First-principles data

| compound | space group | case | experiment | theory | remark | result |
|---|---|---|---|---|---|---|
| HfZr3Co4Pd4In4 | P-43m | on the lattice of HfZr3Co4Ni4In4 | - | PBEsol+DMFT | - | maximum dynamically screened moment of a d shell in the paramagnetic state 0.756 μB; highest instantaneous on-site magnetic moment of the d electrons 1.533 μB; quasiparticle mass enhancement factor m*/mb 2.095 |
| Y3N2 | R-3m | - | - | vdW-DF3-opt1 | - | calculated electronic band gap 0.00 eV |
| lead ferrotantalate (Pb2FeTaO6) | P4/mmm | - | Pb2FeTaO6 (alloy, R3m): ordered moment 3.08 μB (for Fe, 10 K, neutron powder diffraction) | DFT (PBEsol) | not the ground state | electronic density of states near the Fermi level (within about 0.2 eV) 0.312 states/eV per atom; spin polarization P close to the Fermi level -46.86 %; largest local magnetic moment (spin contribution) 3.255 μB |
| trinickel nitride (Ni3N) | P6322 | -0.5% uniaxial strain along [1-100] | - | DFT (PBEsol) | - | electronic density of states near the Fermi level (within about 0.2 eV) 0.597 states/eV per atom; strain energy Es 0.149 meV atom⁻¹; uniaxial stress (+ tensile, − compressive) -1.018 GPa |
| Al2CuS3I | Cm | +3% uniaxial strain along [100] | - | r2SCAN meta-GGA | - | atomic volume 22.8 Å³ per atom |
| TaW6Mo | P4/mmm | - | - | v2-sregTM | - | electronic density of states near the Fermi level (within about 0.2 eV) 0.370 states/eV per atom |
| Hg2MgTe3 | Cc | - | - | r2SCAN meta-GGA | - | isotropic aggregate VS 1.463 km s⁻¹; θD^el 149.7 K |
| AgCuMgI4 | Ama2 | - | - | GFN1-xTB (tight binding) | - | direction-averaged hole mass mh (harmonic mean) 0.943 m_0; VRH shear modulus G 7.92 GPa; Hill Young's modulus EH 20.44 GPa; highest Gamma-point phonon wavenumber of the calculated cell 265.5 cm-1; relative energy vs. I-4 ordering 7.456 meV atom⁻¹; Poisson's ratio from the Hill-averaged bulk and shear moduli 0.290 |
| cadmium diphosphide (CdP2) | Pna21 | +2% biaxial strain in the (100) plane | unstrained CdP2 (Pna21): volume 23.07 Å³/atom (diffraction) | HSE06 hybrid DFT | - | atomic volume 24.0 Å³ per atom |
| Li2TeI6 | R-3 | - | - | HSE06+D3 | - | atomic volume 35.8 Å³ per atom |
| CuAuK2Te2 | C2/m | - | - | HSE06 hybrid DFT | - | threshold energy for strong absorption (10 per micrometer) 2.393 eV; reflectivity at 589 nm 23.27 %; n at 589 nm 2.864; k (589 nm) 0.005; n at 193 nm 1.688; k (193 nm) 1.702 |
| wadsleyite (dimagnesium silicate) | Imma | +1.2% biaxial strain in the (001) plane | unstrained Mg2SiO4 (Imma): volume 9.62 Å³/atom (diffraction) | r2SCAN meta-GGA | - | atomic volume 9.7 Å³ per atom |
| In3AuPd5 | P63/mcm | at 2.5 GPa | - | PET-OMat-S (machine-learned potential) | - | atomic volume 17.2 Å³ per atom |
| B5PAs2Sb2 | I-4m2 | - | - | PET-OMAD-S (machine-learned potential) | - | atomic volume 14.7 Å³ per atom |
| SnCu2MgTe4 | Amm2 | - | - | DFT (PBEsol) | - | electronic density of states near the Fermi level (within about 0.2 eV) 0.290 states/eV per atom |
| C6H6N2O2Te | P-1 | -1% biaxial strain in the (001) plane | - | r²SCAN+D3(BJ) | - | direction-averaged hole mass mh (harmonic mean) 2.113 m_0 |